First-principles data

LiBaBi (space group #194) / r2SCAN / average volume per atom 33.5 Å^3/atom
BAl<sub>6</sub>P<sub>6</sub>As (space group #160) / r2SCAN / average volume per atom 19.7 Å^3/atom
orthorhombic SrCuO<sub>2</sub>, at 2.5 GPa / PET-MAD-S 1.6 (machine-learned potential) (remark: without LO-TO splitting) / top zone-centre optical mode 582 1/cm [experiment: SrCuO2 (Cmcm) at ambient pressure: highest zone-centre phonon 580 cm⁻¹ (single crystal, polarized far-infrared reflectivity fit)]
PdO<sub>2</sub> (space group #166) / optPBE-vdW / Voigt–Reuss–Hill shear modulus 36.08 GPa / E<sub>Hill</sub> 91.53 GPa / elastic constant C<sub>11</sub> 269.1 GPa / elastic constant C<sub>12</sub> 75.23 GPa / elastic constant C<sub>13</sub> 23.28 GPa
RuNaF6 (space group P312) / r2SCAN / lowest optical phonon frequency at Γ (imaginary shown as negative) 73.47 1/cm
TiPt<sub>3</sub>In<sub>2</sub> (space group #123) / MACE-MPA-0 (machine-learned potential) (remark: doubtful: it relaxed to a cell whose proportions differ from the given one's by over 8%) / average volume per atom 17.4 Å^3/atom
K<sub>2</sub>CdSnS<sub>4</sub> (space group #82), at 0.5 GPa / LDA / average volume per atom 25.8 Å^3/atom
VZn3Ga3 (space group R-3m) / PET-MAD-S 1.6 (machine-learned potential) / average volume per atom 15.6 Å^3/atom